{"formula": "Au2Ho", "sg": "I4/mmm, #139", "xc": "r2SCAN", "a [Å]": 3.703, "c [Å]": 8.958, "measured": "a = 3.675 Å (C11 type)"}
{"formula": "chalcopyrite As2GeMn", "case": "on the r2SCAN structure", "xc": "G0W0@r2SCAN+U", "theoretical direct band gap [eV]": 1.94}
{"formula": "sigma-phase AlTa2", "xc": "LDA", "a [Å]": 9.775, "c [Å]": 5.117, "measured": "a = 9.828, c = 5.232 Å (Nb2Al type)"}
{"formula": "AlCTi2 MAX phase", "sg": "P6_3/mmc, #194", "xc": "LAK", "remark": "the same as without the splitting, since it is a metal in LAK", "highest zone-center phonon frequency with LO-TO splitting [cm⁻¹]": 653}
{"formula": "AgBiBr6Cs2", "sg": "Fm-3m, #225", "xc": "r2SCAN+D3", "rigidity modulus μ of the isotropic aggregate [GPa]": 10.5, "Young's modulus (isotropic average) [GPa]": 27.8, "ν (polycrystalline)": 0.325, "second-order elastic constant C11 [GPa]": 46.1, "second-order elastic constant C12 [GPa]": 16.7, "second-order elastic constant C13 [GPa]": 16.7, "measured": "Young's modulus 22.6 GPa, C11 44.52 GPa (single crystal, inelastic X-ray scattering), C12 19.4 GPa (single crystal, 293 K, Brillouin light scattering)"}
{"formula": "BGO (Bi4Ge3O12)", "xc": "vdW-DF-cx", "second-order elastic constant C33 [GPa]": 120, "second-order elastic constant C44 [GPa]": 41.9, "second-order elastic constant C66 [GPa]": 41.9, "measured": "C44 43.6 GPa (single crystal, 298 K)"}
{"formula": "Os2Sc", "sg": "P6_3/mmc, #194", "xc": "BEEF-vdW", "magnetization M [μB per atom]": 0.00}
{"formula": "CdTe", "case": "on the r2SCAN+rVV10 structure", "xc": "RPA", "bulk modulus K [GPa]": 43, "measured": "bulk modulus 42 GPa (zincblende)"}
{"formula": "Cr2O4Si", "sg": "Fddd, #70", "xc": "revPBE+D3", "remark": "D3 may have made this false", "a [Å]": 5.706, "lattice constant b [Å]": 9.424, "c [Å]": 11.105, "measured": "a = 5.701, b = 9.585, c = 11.165 Å (diffraction, on the paper's own axes)"}
{"formula": "NaCl-type SnTe", "xc": "B3LYP", "bulk modulus K [GPa]": 37, "measured": "bulk modulus 43.5 GPa (cubic, 300 K)"}
{"formula": "HoIr", "sg": "Pm-3m, #221", "xc": "r2SCAN+D3", "remark": "4f moments left out", "spin contribution to the Ir magnetic moment [μ_B]": 0.18}
{"formula": "HfGeO4", "sg": "I41/a", "xc": "rev-vdW-DF2", "ΔHf [eV per atom]": -2.75}